{"compound": "ordered AlP0.5Sb0.5", "space_group": "Pmc21", "system": "-0.5% biaxial strain in the (001) plane", "method": "PBEsol", "minimum optical phonon frequency ω_min at the Γ point (imaginary modes negative) [cm⁻¹]": 49.19, "mean phonon thermal conductivity κ_ph at a temperature of 300 K [W m-1 K-1]": 24.04, "Tr(κ_L)/3 at 300 K with zero isotopic mass variance [W m-1 K-1]": 24.34}
{"compound": "AgH4WNS4", "space_group": "I-4", "method": "DD-PBE0+SOC", "computed E_gap [eV]": 2.83}
{"compound": "Nowotny–Juza LiZnN", "method": "PBEsol0", "computed E_gap [eV]": 2.34, "expt.": "band gap 1.98 eV (photoacoustic spectroscopy)"}
{"compound": "Ni-Sn compound Ni5Sn", "space_group": "Cmmm", "method": "MACE-MPA-0 (machine-learned potential)", "G_H [GPa]": 72.76, "E_VRH [GPa]": 191.3, "ν_VRH": 0.315, "aggregate compressional wave velocity V_P [km s⁻¹]": 5.378, "polycrystalline shear wave velocity [km s⁻¹]": 2.796, "elastic-constant Debye temperature T_D [K]": 404.0}
{"compound": "sodium tin bromide (NaSnBr3)", "space_group": "Cmc21", "method": "M08-HX", "computed minimum vertical band gap [eV]": 5.191}
{"compound": "molybdenum carbide (Mo4C)", "space_group": "I41/amd", "method": "PET-OMat-S (machine-learned potential)", "cell volume per atom [Å³/atom]": 13.9}
{"compound": "Mg-Ti-W compound MgTi2W", "space_group": "P4/mmm", "method": "r2SCAN", "cell volume per atom [Å³/atom]": 17.8}
{"compound": "Fr2AsIBr4", "space_group": "I4mm", "method": "HSE06", "cell volume per atom [Å³/atom]": 44.7}
{"compound": "ScAsS2", "space_group": "P1", "method": "r2SCAN", "polycrystalline shear wave velocity [km s⁻¹]": 2.277, "elastic-constant Debye temperature T_D [K]": 260.9}
{"compound": "Hg2SiTe4", "space_group": "I-42m", "method": "r2SCAN", "remark": "without LO-TO splitting", "maximum zone-center phonon frequency (no LO-TO splitting) [cm⁻¹]": 354}
{"compound": "Ta-Rh-Co compound TaRhCo4", "space_group": "F-43m", "method": "PBEsol", "cell volume per atom [Å³/atom]": 11.9}
{"compound": "Ga5NAs4", "space_group": "I-4m2", "method": "r2SCAN", "computed minimum vertical band gap [eV]": 0.365}
{"compound": "Ga2AlAsSb2", "space_group": "P3m1", "system": "+0.75% uniaxial strain along [0001]", "method": "BEEF-vdW", "computed E_gap [eV]": 0.00}
{"compound": "ordered RbNa0.5Li0.5ZnSe2", "space_group": "C222", "method": "PBEsol", "formation enthalpy [eV atom⁻¹]": -0.98}
{"compound": "Sr2PbO4-type Cd2SnO4", "system": "+2.25% uniaxial strain along [001]", "method": "PET-MAD-S 1.6+D3(BJ) (machine-learned potential)", "mean phonon thermal conductivity κ_ph at a temperature of 300 K [W m-1 K-1]": 6.565, "Tr(κ_L)/3 at 300 K with zero isotopic mass variance [W m-1 K-1]": 6.637}
{"compound": "ruthenium nickel platinum oxide (Ru2NiPtO8)", "space_group": "Immm", "method": "PBEsol", "mean density of states in a window of roughly ±0.4 eV centred on E_F [states/eV per atom]": 0.564, "spin polarization near the Fermi level [%]": 16.18, "G_H [GPa]": 88.13, "E_VRH [GPa]": 235.0, "largest single-site spin moment (m_max) [μB]": 1.037, "ν_VRH": 0.333}